DFT results

With r²SCAN, we obtain for SrPbTi2O6 (Pmm2) (remark: doubtful) a mean electron mass of 0.98 electron masses.

Calculations on C3NbTa2 (#164) with GGA-PBE yield an energy of formation of -0.65 eV per atom.

With GGA-PBEsol, we obtain for Pb3S2Se (#164) (+0.75% uniaxial strain parallel to [11-20]) an energy relative to the unstrained cell of 0.252 meV/atom and a uniaxial stress, positive in tension of 0.443 GPa.

Calculations on Ge2PbSi (#25) (+4.5% uniaxial strain parallel to [100]) with rev-vdW-DF2 yield an energy relative to the unstrained cell of 10.93 meV/atom and a uniaxial stress, positive in tension of 2.758 GPa.

Calculations on AsLuSb (#5) with vdW-DF-cx (remark: doubtful: it includes the strain energy of another functional's geometry) yield an energy of formation of -0.75 eV per atom.

Calculations on AlB2N2P (#8) ((001) biaxial strain, ε = +1%) with r²SCAN+D3(BJ) yield a lattice constant a of 13.09 Å, a lattice constant b of 2.978 Å, a lattice constant c of 8.712 Å, a density of 2.609 g/cm³, a mean distance to the nearest neighbour of 1.621 Å and a shortest distance from P to its first shell of neighbours of 1.813 Å.

Calculations on Al2PAs (R3m) (on the lattice of Ga2PAs) with GGA-PBEsol (remark: without LO-TO splitting) yield a top optical phonon of 424 cm⁻¹.

Calculations on ZrN (zirconium mononitride) (#194) with PET-OMat-S (machine-learned potential) yield a bulk modulus of 230 GPa. Experiment gives ZrN (Fm-3m) a bulk modulus of 248 GPa.

With GGA-PBE, we obtain for SnS2 (tin(IV) sulfide) (#227) ((001) biaxial strain, ε = +2.25%) an energy relative to the unstrained cell of 4.391 meV/atom and a mean in-plane stress, positive in tension of 1.272 GPa.

Calculations on ordered RuGe0.25Si0.75 (#146) (-0.75% uniaxial strain parallel to [0001]) with r²SCAN yield an energy relative to the unstrained cell of 0.825 meV/atom and a uniaxial stress, positive in tension of -2.595 GPa.

With DFT-LDA, we obtain for ordered AlP0.375As0.625 (#6) a mean electron mass of 0.31 electron masses.

With GGA-PBE, we obtain for Ge2HfN4O2Si (#1) (-1% uniaxial strain parallel to [010]) a mean electron mass of 0.44 electron masses.

With PET-MAD-S 1.6 (machine-learned potential), we obtain for HfS2 (hafnium disulphide) (#205) a volume of 20.6 Å³ per atom.

Calculations on CaO6PbZr2 (#123) with SevenNet-0+D3(BJ) (machine-learned potential) yield an energy of formation of -2.82 eV per atom.

Calculations on NbO5Ta (#10) with GGA-PBEsol yield a lattice constant a of 5.682 Å, a lattice constant b of 3.559 Å, a lattice constant c of 11.98 Å, a density of 4.851 g/cm³, a mean distance to the nearest neighbour of 1.856 Å and a β of the conventional cell of 90.06 °.

With GGA-PBEsol, we obtain for CrMo5N8W2 (#6) (-3% uniaxial strain parallel to [010]) a lattice constant a of 4.934 Å, a lattice constant b of 2.736 Å, a lattice constant c of 11.28 Å, a density of 11.03 g/cm³, a mean distance to the nearest neighbour of 2.116 Å and a shortest distance from Mo to its first shell of neighbours of 2.100 Å.

Calculations on ZnP4 (zinc tetraphosphide) (#92) with GGA-PBEsol yield a calculated smallest direct gap of 0.815 eV.

Calculations on BaO2STi (#6) with SevenNet-0 (machine-learned potential) (remark: without LO-TO splitting) yield a top optical phonon of 750 cm⁻¹.

Calculations on Ge2Pd6Si (#174) with rSCAN yield a calculated band gap of 0.00 eV.

With GW (G₀W₀@PBE), we obtain for AlSb (aluminum antimonide) (#216) a calculated band gap of 1.70 eV. Measurements on it find a band gap of 1.63 eV (300 K, bulk).

Calculations on CuAl2 (Fm-3m) (on the lattice of AuAl2) with GGA-PBE yield an elastic constant C44 of 44.80 GPa, a Poisson's ratio (Hill average) of 0.180, a longitudinal speed of sound in a polycrystal of 5.157 km/s, a transverse speed of sound in a polycrystal of 3.222 km/s and an elastic Debye temperature of 398.7 K. In the lab, unstrained CuAl2 (I4/mcm) shows a Poisson's ratio of 0.34 (4.2 K, ultrasonic pulse-echo) and a Debye temperature of 402 K (single crystal, from elastic constants, pulse-echo-overlap elastic constants at 4.2 K).

With B3LYP, we obtain for Ge2N4Si (#9) ((001) biaxial strain, ε = -1.5%) a calculated band gap of 4.57 eV.

With WC, we obtain for N6Nb4TaV (#123) a density of states within about 0.4 eV of the Fermi level of 0.511 states/eV per atom, a spin polarisation near the Fermi level of 8.37 % and a largest spin moment on one atom of 1.047 μB.

With rev-vdW-DF2, we obtain for MoSi6TiZr (#3) (remark: doubtful: it includes the strain energy of another functional's geometry) an energy of formation of -0.50 eV per atom.

With DFT-LDA, we obtain for Cu3Mg (#164) (external pressure of 2 GPa) a density of states within about 0.2 eV of the Fermi level of 0.299 states/eV per atom and a mean Fermi velocity of 9.551 10⁵ m/s.

Calculations on TaMo3S6Se2 (Pm) with PBE+D3(BJ) yield a shortest distance from S to its first shell of neighbours of 2.404 Å and a longest distance from S to its first shell of neighbours of 2.433 Å.

With r²SCAN, we obtain for TaWTe8 (P422) a volume of 30.1 Å³ per atom.

With r²SCAN, we obtain for AuGa3 (#223) a volume of 17.9 Å³ per atom.

Calculations on ZrSiC2 (P3m1) (+1.6% biaxial strain in the (0001) plane) with r²SCAN+D3(BJ)-ATM yield a hole mass (harmonic mean over directions) of 1.458 m_e.

Calculations on BaClCsI2 (#123) (cell parameters taken from CsPbClI2) with HSE06@PBE yield a calculated smallest direct gap of 4.882 eV.

Calculations on HfSSe (#156) with PBE+D3(BJ) yield an energy of formation of -1.51 eV per atom.

With GGA-PBE, we obtain for FHfN (#216) (-2.4% uniaxial strain parallel to [111]) a volume of 11.6 Å³ per atom.